DFT results

PBEsol+SOC predicts that TiIrCoAl (#216) (external pressure of 16 GPa) has a magnetic moment per atom of 0.2 μB per atom.

PBEsol+SOC predicts that LiFeHf2O6 (#146) has a magnetic moment per atom of 0.5 μB per atom.

r2SCAN meta-GGA predicts that V4SiS8 (F-43m) has a magnetic moment per atom of 0.3 μB per atom.

r2SCAN meta-GGA gives Mg3Er (Fm-3m) a magnetic moment per atom of 0.7 μB per atom.

OFR2 gives gadolinium orthotantalate (#13) a magnetic moment per atom of 1.2 μB per atom. Experimentally, GdTaO4 (C2/c) has a saturation moment per atom of 1.147 μB (powder, saturating magnetisation at 2 K and 9 T).

DFT (PBEsol) gives HfIrCoIn (#44) a magnetic moment per atom of 0.3 μB per atom.

HISS predicts that VSSe (#156) has a magnetic moment per atom of 0.3 μB per atom.

vdW-DF2 gives MgHfCoGa (#216) (cell parameters taken from MgHfRhGa) a magnetic moment per atom of 0.2 μB per atom.

r2SCAN meta-GGA predicts that BaSrCoNiO6 (#216) has a magnetic moment per atom of 0.5 μB per atom.

HISS predicts that Ca2Co3Au (#166) (+2% (10-10) biaxial strain) has a magnetic moment per atom of 0.8 μB per atom.

HSE06 hybrid DFT predicts that Ti3V2WRh3Ga3 (#44) has a magnetic moment per atom of 0.7 μB per atom.

BLYP gives MnFePdGa (#216) a magnetic moment per atom of 1.1 μB per atom.